Computed values

Calculations on USn (R$\bar{3}$m) (uniaxial [0001] strain of +2.4%, laterally clamped) with PBEsol+SOC yield a net spin moment of 0.93 μB/atom. Calculations on VNb$_2$S$_3$Se$_3$ (P3m1) with rev-vdW-DF2 yield a ΔE$_f$ of -0.96 eV per atom. Calculations on ScTiZr$_6$ (P$\bar{6}$m2) with PET-OMat-S (machine-learned potential) yield a lowest zone-center optical phonon frequency (negative if imaginary) of 82.45 cm-1. With mBEEF, we obtain for ordered Sn$_{0.5}$Si$_{0.5}$C$_3$ (Amm2) (-2% strain applied along the [010] axis) (remark: doubtful: the k-mesh, or the interpolation on it, may be too coarse) a reflectivity at 589 nm of 14.62 %, an index of refraction n for 589 nm light of 1.696 and a k (589 nm) of 0.823. Calculations on RuNi$_5$ (Amm2) with MACE-MPA-0 (machine-learned potential) yield an average volume per atom of 11.5 Å3/atom. Calculations on Ga$_4$N$_3$P (R3m) with r2SCAN yield a ΔE$_f$ of -0.42 eV per atom. With vdW-DF, we obtain for Ga$_2$Sb$_4$N$_3$P$_3$ (P3m1) a ΔE$_f$ of 0.27 eV per atom. Calculations on AgAlTiSe4 (I-4) with PET-OMAD-S (machine-learned potential) yield a ΔE$_f$ of -0.67 eV per atom. With SevenNet-l3i5 (machine-learned potential), we obtain for cadmium orthosilicate (Pbam) a bulk elastic modulus of 174 GPa. When Cd2SiO4 (Fddd) is measured, the bulk modulus is 119.5 GPa (by diffraction, on a single crystal). With MACE-MPA-0 (machine-learned potential), we obtain for CoPtRh$_3$Al$_3$ (P4mm) an average volume per atom of 13.5 Å3/atom. With PBEsol, we obtain for Tl6WO12 (R-3) a ΔE$_f$ of -1.07 eV per atom. Calculations on Y$_2$Pt$_5$Si$_2$ (P4/mmm) with r2SCAN yield an average volume per atom of 17.1 Å3/atom.